Calculated properties

DFT-r2SCAN predicts that the (011) facet of orthorhombic AgHgSF (#51) has an IP of 5.76 eV. r2SCAN+U predicts that triclinic ZnCrF5 (#2) has a volume per atom of 12.1 Å^3/atom. r2SCAN+rVV10 predicts that orthorhombic Zr3ZnN (#63) has an enthalpy of formation of -1.04 eV atom⁻¹. Boltzmann equation in r2SCAN+U predicts that La4Cu3MoO12 (P21/m) (remark: without scattering by spins) has a ratio of maximum to minimum directional lattice thermal conductivity at room temperature from the Boltzmann transport equation with r2SCAN+U of 1.31, a r2SCAN+U BTE phonon thermal conductivity κ_ph in the direction of poorest heat conduction at room temperature of 1.67 W m⁻¹ K⁻¹ and a κ_l,avg at room temperature from r²SCAN+U of 1.86 W m⁻¹ K⁻¹. Boltzmann equation in the hybrid HSE06+D3 predicts that monoclinic Ge3AsP2 (#12) (temperature: 300) (remark: relaxed again to an a axis 7% shorter than its try's) has a HSE06-BTE ⟨κ_l⟩ at room temperature of 18.36 W m⁻¹ K⁻¹, a phonon thermal conductivity κ_ph in the direction where it is lowest, from the Boltzmann equation with HSE06 at room temperature of 4.94 W m⁻¹ K⁻¹, a lattice thermal conductivity anisotropy ratio κ_max/κ_min at room temperature (BTE, HSE06) of 6.64, a phonon ⟨Γ/ω⟩ at room temperature (HSE06, BTE) of 0.33 % and a relative coherence contribution to the lattice thermal conductivity at room temperature (BTE, HSE06) of 0.33 %. DFT-r2SCAN predicts that ZrCu2Si2 (I4/mmm) has a bulk modulus B of 155 GPa. G0W0@r2SCAN gives triclinic Ca2V2O7 (#2) a calculated lowest direct G₀W₀ quasiparticle gap including SOC of 5.80 eV and a calculated minimum direct gap minus fundamental gap from G0W0 with spin-orbit coupling of 0.00 eV. DFT-HSE06 gives cubic CaAl2O4 (#227) a calculated minimum direct energy gap of 6.32 eV. r2SCAN, from the Fermi surface gives hexagonal Sc2MgN (#194) a mean plasma frequency of 2.62 eV. r2SCAN, Reuss's bound at 300 K predicts that trigonal CaZn2N2 (#164) has a Reuss bulk modulus K_R at room temperature (r2SCAN) of 127.7 GPa. DFT-HSE06 predicts that orthorhombic CdGaO(BO3) (#37) has a calculated E_g of 4.25 eV. DFT-r2SCAN predicts that orthorhombic CaZn2O3 (#36) has a magnetic moment of 0.00 μB per atom. DFT-r2SCAN gives rhombohedral Ti5Sn2C3 (#166) a volume per atom of 13.9 Å^3/atom. DFT-r2SCAN gives Ba3Fe2O6 (I4/mmm) a Λ_50 at room temperature (phonon BTE, r2SCAN) of 26.9 nm, a Γ_4ph/Γ_total of heat-carrying phonons at room temperature (r2SCAN, BTE) of 4.6 % and a lattice thermal conductivity enhancement on isotopic purification at room temperature (r2SCAN) of 0.2 %. r2SCAN with independent particles and HSE06's gap, at long wavelengths gives takedaite (Ca3(BO3)2) (gap: HSE06, wavelength: 589, thickness: 500) an index of refraction n(λ → ∞) at the independent-particle level of 1.71 and a long-wavelength birefringence in the independent-particle approximation of 0.090. DFT-r2SCAN gives pyrochlore Gd2Sn2O7 (remark: without LO-TO splitting) an ω_max(Γ) of 733 cm⁻¹. Experiment gives Gd2Sn2O7 (Fd-3m) a highest zone-centre phonon of 741 cm⁻¹ (Raman). DFT-r2SCAN gives rhombohedral ZnAlAsSe (#160) a largest eigenvalue of κ_lat (r2SCAN, phonon BTE, T = 300 K) of 19.28 W m⁻¹ K⁻¹. r2SCAN+U gives huntite-type LaSc3(BO3)4 an enthalpy of formation of -3.38 eV atom⁻¹. DFT-r2SCAN predicts that tetragonal BaCu2O2 (#141) has a κ_L along a at room temperature (BTE, r2SCAN) of 3.14 W m⁻¹ K⁻¹, a lattice contribution to the thermal conductivity along b at room temperature (Boltzmann transport, r2SCAN meta-GGA) of 3.14 W m⁻¹ K⁻¹, a κ_ph ∥ c (300 K, BTE, r2SCAN) of 2.27 W m⁻¹ K⁻¹, a Λ_50 at room temperature (phonon BTE, r2SCAN) of 10.1 nm, a r2SCAN-BTE orientationally averaged lattice thermal conductivity at room temperature in the isotopically pure limit of 2.86 W m⁻¹ K⁻¹ and a Γ_4ph/Γ_total of heat-carrying phonons at room temperature (r2SCAN, BTE) of 16.0 %. DFT-r2SCAN predicts that KAgO (I4/mmm) has a magnetic moment of 0.00 μB per atom. Eliashberg theory (on r2SCAN's linear response, with PBEsol's spin-orbit correction) gives tetragonal HfTa2N (#129) a coherence length ξ of the defect-free superconductor from r2SCAN, with any correction for spin-orbit interaction of 167 nm, a product λ⟨ω²⟩ of EPC constant and mean square phonon frequency in r2SCAN, with any SOC correction of 272 meV² and a r2SCAN logarithmically averaged phonon energy ħω_log, with the spin-orbit coupling correction if any of 14.2 meV. r2SCAN+U predicts that wolframite-type MnWO4 has a minimum optical vibrational frequency of 90 cm⁻¹. r2SCAN+D4 predicts that Sb8Te9 (R-3m) has a volume per atom of 32.8 Å^3/atom. When it is measured, the volume is 31.85 Å³/atom (293 K, diffraction). ensemble Monte Carlo (on r2SCAN's valleys corrected by HSE06) gives orthorhombic CdZn4Se4S (#44) an electron ⟨v⟩ over the first 50 nm travelled at F = 20 kV/cm of 1.01 10⁷ cm/s and a v_drift (electrons, F = 20 kV/cm) of 1.344 10⁷ cm/s. DFT-HSE06 predicts that cubic La4Si3 (#220) has a volume per atom of 29.0 Å^3/atom. DFT-r2SCAN predicts that CsSmCdS3 (Cmcm) (remark: 4f moments left out) has a magnetic moment of 0.00 μB per atom. r2SCAN+rVV10 predicts that tetragonal Mg2ZrSn (#123) has an enthalpy of formation of -0.33 eV atom⁻¹. anisotropic Eliashberg theory in r2SCAN predicts that orthorhombic Sc5Pd4Si6 (#71) has an anisotropic Eliashberg Tc with the r2SCAN functional (incl. SOC correction, if any) of 0.0 K. r2SCAN+rVV10 predicts that monoclinic CoSb2 has a magnetic moment of 0.00 μB per atom. an optimally tuned hybrid with spin-orbit coupling predicts that In3GaP4 (I-42m) has a calculated E_g of 1.58 eV. Measurements on In0.75Ga0.25P (P63mc) find a band gap of 1.6 eV (nanostructure, 10 K, photoluminescence assigned to band-to-band emission). AMSET (r2SCAN's bands fitted to HSE06's, with spin-orbit coupling) gives MgCd2O3 (P-3m1) (temperature: 300, bands: hse06, carriers: holes, doping: 19) an AMSET-calculated hole mobility μ_h at room temperature of 22.4 cm²/(V s), an AMSET-calculated p-type mobility at room temperature along the axis with the second-highest mobility of 16 cm²/(V s), a fraction of hole scattering due to polar phonons in the pure crystal at room temperature of 91 %, a polar optical phonon scattering rate of holes in the pure crystal at room temperature of 63.8 per ps, a μ_h (p = 10¹⁹ cm⁻³, 300 K, AMSET) of 20 cm²/(V s) and a p-type conductivity at p = 10¹⁹ cm⁻³ and 300 K (AMSET) of 32 S/cm. DFT-r2SCAN predicts that tetragonal BaCd4Ge2 (#136) has an enthalpy of formation of -0.24 eV atom⁻¹.